Compound; Space group; System; Functional; Remark; Result; expt.
Nb₂O₅; P2/m; -; SevenNet-l3i5 (machine-learned potential); -; atomic volume 14.4 Å3/atom; Nb2O5 (C2/c): volume 11.91 Å³/atom (diffraction)
SrCu2S2; I4/mmm; (100) surface, 11.2 Å film; r2SCAN+D3(BJ)-ATM; -; electron affinity 3.28 eV; -
ordered Al₀.₅Ga₀.₅N; P3m1; -; PET-MAD-S 1.6 (machine-learned potential); -; ΔH_f -1.16 eV atom⁻¹; -
RuCoAl2; Fm-3m; -; DFT (r2SCAN); doubtful; DOS within ~0.4 eV of E_F 0.422 states/eV per atom; -
Cs₂LiSbIBr₅; Cm; -; DFT-PBE; -; atomic volume 40.3 Å3/atom; -
(110)-oriented RuRhAl₂ surface; P4/mmm; 4.2 Å film; BLYP; -; DOS within ~0.2 eV of E_F 0.963 states/eV per atom; -
Cs2NiO2; I4/mmm; (110) surface, 9.2 Å film; PET-OMat-S (machine-learned potential); -; γ_surf 0.13 J m⁻²; -
tetragonal SiS2; I-42d; (110) surface, 9.5 Å film; DFT-PBE; -; ionization potential (IP) 6.70 eV; -